When a thin (100)-oriented layer of Pd$_{7}$Ni$_{5}$ (thickness ~11 Å, Co replacing the outermost Ni atoms) is calculated with HSE, the calculated energy band gap is 0.0 eV. We ran GGA-PBEsol on MnFe5Ni6 (C2/m) and found that its calculated energy band gap is 0.0 eV. When a B1 zinc oxide(110) slab (slab thickness = 6.0 Å) is calculated with HSE03, the calculated energy band gap is 1.3 eV. When bulk ZnO (hexagonal, P63mc) is measured, the band gap is 3.3 eV. We ran HSE03+SOC on a CsLiPbSe$_{2}$(100) slab (C2/m) (slab thickness = 7.6 Å) and found that its calculated energy band gap is 2.0 eV. We ran HISS on an ordered Mg$_{0.5}$Cd$_{0.25}$Zn$_{0.25}$Se(010) slab (Cm) (slab thickness = 6.3 Å) and found that its calculated energy band gap is 3.6 eV. We ran HSE on a Ge$_{2}$Si(001) slab (P2/m) (hydrogen-terminated film, 9.7 Å thick) and found that its calculated energy band gap is 1.6 eV. When a TiTaNb$_{2}$C$_{3}$(11-20) slab (R3m) (slab thickness = 7.8 Å) is calculated with rMS-RPBEl, the calculated energy band gap is 0.0 eV. We ran r2SCAN+D3(BJ)-ATM on a Mg$_{4}$VO$_{5}$(001) slab (I4/m) (slab thickness = 6.4 Å) (remark: not the ground state) and found that its calculated energy band gap is 0.4 eV. We ran r²SCAN on a Fe$_{3}$S(100) slab (I-4) (slab thickness = 8.9 Å) and found that its calculated energy band gap is 0.0 eV. When an orthorhombic nickel monosilicide(001) slab (Pnma) (slab thickness = 8.3 Å) is calculated with HSE, the calculated energy band gap is 0.0 eV. Experiment gives bulk NiSi (Pnma) a band gap of 0 eV (a metal, no gap). We ran rVV10 on a sheet of NiS6F2 (C2/m) (2 layers) (remark: not the ground state) and found that its calculated energy band gap is 0.5 eV. We ran r²SCAN on a thin (100)-oriented layer of Ba$_{3}$Al$_{2}$GeSi (about 11 Å thick, orientation given in the ordered crystal's axes, with cadmium in place of the outermost aluminum) and found that its calculated energy band gap is 0.0 eV. When BaP$_{3}$ (C2/m) is calculated with rVV10, the calculated energy band gap is 0.6 eV. We ran HSE on the (11-20) surface of WB2 (R-3m) (6.0 Å film) and found that its calculated energy band gap is 0.0 eV. In the lab, bulk WB2 (P63/mmc) shows a band gap of 0 eV (metallic, no gap). When NaTlS2 (C2/m) is calculated with HSE, the calculated energy band gap is 1.6 eV. We ran SOGGA on Sc$_{4}$Ru$_{3}$Rh (Fmmm) and found that its calculated energy band gap is 0.0 eV.